Simulation summary

- Ni$_{3}$Si$_{2}$ (P$\bar{6}$m2, hexagonal): DFT (PBEsol) energy of formation -0.53 eV/atom; vs measured: Ni3Si2 (Cmc21): formation enthalpy = -232.3 kJ/mol (298 K)
- Nb$_{3}$AsP$_{2}$ (Cm, monoclinic), +4.5% biaxial strain in the (001) plane, other dimensions held: DFT (PBEsol) density of states within about 0.4 eV of the Fermi level 0.327 states/eV per atom, energy relative to the unstrained cell 77.41 meV/atom, mean in-plane stress, positive in tension 15.89 GPa
- HfTaNb2Si8 (Imm2): DFT (PBEsol) density 7.074 g/cm³, mean distance to the nearest neighbour 2.520 Å, lattice constant a 3.561 Å, lattice constant b 7.178 Å, lattice constant c 14.14 Å, mean distance from the Ta site to its 10 nearest neighbours 2.715 Å
- CGeSi$_{10}$ (Cm, monoclinic): DFT-LDA density of states within about 0.4 eV of the Fermi level 0.071 states/eV per atom
- WNiSi (Amm2, orthorhombic), at 12 GPa: DFT (PBEsol) lattice constant a 7.503 Å, lattice constant b 4.726 Å, lattice constant c 7.917 Å, density 12.80 g/cm³, mean distance to the nearest neighbour 2.386 Å, shortest distance from Ni to its first shell of neighbours 2.222 Å
- NiWO4 (P2/c), +3% uniaxial strain along [100], other dimensions held: r2SCAN+rVV10 (remark: not the ground state) calculated band gap 1.80 eV; vs measured: NiWO4 (P2/c): optical gap = 3.0 eV (from a Tauc plot that assumes an indirect gap, at room temperature, by optical absorption, on a platelet of compacted powder)
- ZrO2 (P42/nmc), -1% biaxial strain in the (110) plane: PET-OMAD-S (machine-learned potential) energy relative to the unstrained cell 2.782 meV/atom, mean in-plane stress, positive in tension -4.171 GPa
- YTi2Si2 (P-3m1): DFT (PBE) net moment 0.36 μB/atom
- SrCaPbTiO6 (I-4), -1.5% biaxial strain in the (001) plane: DFT (PBEsol) mean electron mass 0.42 m_e
- zinc-blende gallium arsenide (F$\bar{4}$3m, cubic): DFT (r2SCAN) calculated smallest direct gap 0.939 eV; vs measured: band gap = 1.42 eV (cubic, direct)
- ordered Sn$_{0.125}$Ge$_{0.625}$Si$_{0.25}$ (P3m1, trigonal), -1% uniaxial strain along [0001]: DFT (r2SCAN) density of states within about 0.2 eV of the Fermi level 0.053 states/eV per atom, energy relative to the unstrained cell 1.256 meV/atom, uniaxial stress, positive in tension -1.598 GPa
- ordered Sn$_{0.25}$Ge$_{0.75}$Se$_{0.75}$Te$_{0.25}$ (Pm, monoclinic): DFT-LDA calculated smallest direct gap 0.575 eV
- cubic perovskite strontium hafnate: DFT (PBEsol) density 7.564 g/cm³, mean distance to the nearest neighbour 2.220 Å, lattice constant a 4.101 Å, mean distance from the Hf site to its 6 nearest neighbours 2.050 Å; vs measured: a = 4.08 Å (E2_1 (perovskite type)); SrHfO3 (orthorhombic perovskite, Pnma): density = 7.6 g/cm³
- CoCu (Pmmn): TPSS net moment 0.76 μB/atom
- CaPbZr2O6 (P4/mmm): MACE-MPA-0 (machine-learned potential) (remark: without LO-TO splitting) top optical phonon 774 cm-1
- ordered PbHf$_{0.5}$Zr$_{0.5}$O$_{3}$ (P4/mmm, tetragonal): DFT (PBE) (remark: doubtful: it includes the strain energy of another functional's geometry) energy of formation -2.52 eV/atom
- rhombohedral graphite (C) (R-3m), +1.5% biaxial strain in the (0001) plane: vdW-DF-cx lowest optical phonon at the zone centre (negative if imaginary) 796.5 cm⁻¹
- SmNiFeGa2 (I-4m2): MACE-MPA-0 (machine-learned potential) (remark: not the ground state; without LO-TO splitting) top optical phonon 220 cm-1
- ordered RuGe$_{0.25}$Si$_{0.75}$ (R3, rhombohedral): DFT (PBEsol) energy of formation -0.60 eV/atom
- Sc2InAlN4 (C2/m), +2.4% uniaxial strain along [100], other dimensions held: DFT (PBE) (remark: doubtful) mean electron mass 0.66 m_e
- double perovskite cesium sodium yttrium fluoride: PET-MAD-S 1.6+D3(BJ) (machine-learned potential) volume 18.1 Å³/atom
- ordered Sc$_{0.25}$Ga$_{0.75}$N (P$\bar{6}$m2, hexagonal): DFT (PBE) volume 12.0 Å³/atom
- CoCuMo$_{2}$ (P4/mmm, tetragonal), on the lattice of CoCuAl2: DFT (PBEsol) mean distance to the nearest neighbour 2.492 Å, mean distance from the Mo site to its 13 nearest neighbours 2.639 Å
- Sr$_{2}$ZrNbO$_{6}$ (P4/mmm, tetragonal): SevenNet-l3i5 (machine-learned potential) (remark: without LO-TO splitting) top optical phonon 662 cm-1
- Sr$_{2}$CaF$_{6}$ (Immm, orthorhombic), +3.6% biaxial strain in the (001) plane: DFT (PBEsol) lattice constant a 4.142 Å, lattice constant b 5.861 Å, lattice constant c 11.61 Å, density 3.882 g/cm³, mean distance to the nearest neighbour 2.412 Å, shortest distance from F to its first shell of neighbours 2.364 Å
- K$_{6}$ZnS$_{4}$ (P6$_{3}$mc, hexagonal): DFT (r2SCAN) volume 28.8 Å³/atom
- Li$_{4}$GeCO$_{6}$ (C2, monoclinic), at 4 GPa: mBJ calculated band gap 6.75 eV
- LiLaSn$_{2}$O$_{6}$ (P4/mmm, tetragonal): TPSS calculated band gap 1.60 eV
- Co2CuAl (P3m1): EAM (force field) volume 12.4 Å³/atom
- hexagonal cadmium telluride: DFT (PBEsol) volume 34.4 Å³/atom; vs measured: CdTe (F-43m): volume = 34.01 Å³/atom (diffraction)
- manganese(II) fluoride, ultrathin sheet: PBEsol+U largest spin moment on one atom 4.523 μB
- InGaAlAs$_{3}$ (P3m1, trigonal), +0.75% uniaxial strain along [11-20]: SevenNet-0 (machine-learned potential) (remark: without LO-TO splitting) top optical phonon 289 cm-1